First-principles data

B3LYP gives Cd₂Mg₆S₅Te₃ (P3m1) a computed energy band gap of 1.74 eV.
r2SCANh gives chalcopyrite CuTlTe₂ (remark: doubtful: the k-mesh, or the interpolation on it, may be too coarse) a computed energy band gap of 0.18 eV. As measured, CuTlTe2 (phase not stated) has a band gap of 0.9 eV.
rVV10 gives C20H12Br2N4O4 (Cc) a computed energy band gap of 1.29 eV.
r2SCAN+D3(BJ) predicts that Bi₂STe₂ (Cm) has a computed energy band gap of 0.68 eV. As measured, Bi2STe2 (R-3m) has a band gap of 0.22 eV (polycrystal, from the Seebeck coefficient against temperature).
GLLB-SC gives RbVBr₆ (F4̄3m) (uniaxially strained by +1.5% along [001]) a computed energy band gap of 0.98 eV.
HSE06 gives HgGeTe (Pmn2₁) a computed energy band gap of 0.00 eV.
HSE06 gives Hg₂PbS₃ (P3̄m1) a computed energy band gap of 0.00 eV.
B1WC gives Cs2MgSnTe4 (I-42m) a computed energy band gap of 1.95 eV.